Task: estimate the r2SCAN result for Ta₃V₄ (space group No. 139).
Answer: atomic volume 15.4 Å³ per atom

Q: What does PET-OMat-S (machine-learned potential) give for K₃SbO₄ (space group No. 218)?
A: The atomic volume is 21.5 Å³ per atom.

Task: estimate the r2SCAN result for Pb₃MoO₆ (space group No. 12).
Answer: atomic volume 15.5 Å³ per atom

Q: What does PBEsol give for ScAu (space group Pm-3m)?
A: The atomic volume is 18.9 Å³ per atom.
In the lab, ScAu (Pm-3m) shows a volume of 19.14 Å³/atom (diffraction).

Q: What does HSE06 give for Ca₂Zn₂GeSn (space group No. 187)?
A: The atomic volume is 23.8 Å³ per atom.

Q: What does PBEsol give for IrNi₄ (space group No. 71)?
A: The atomic volume is 11.2 Å³ per atom.

Task: estimate the r2SCAN result for NiAs-type MgSe (space group P63/mmc).
Answer: atomic volume 20.6 Å³ per atom

Q: What does r2SCAN give for 8H-SiC (space group No. 186)?
A: The atomic volume is 10.3 Å³ per atom.
Experimentally, it has a volume of 10.34 Å³/atom (8-layer polytype, diffraction).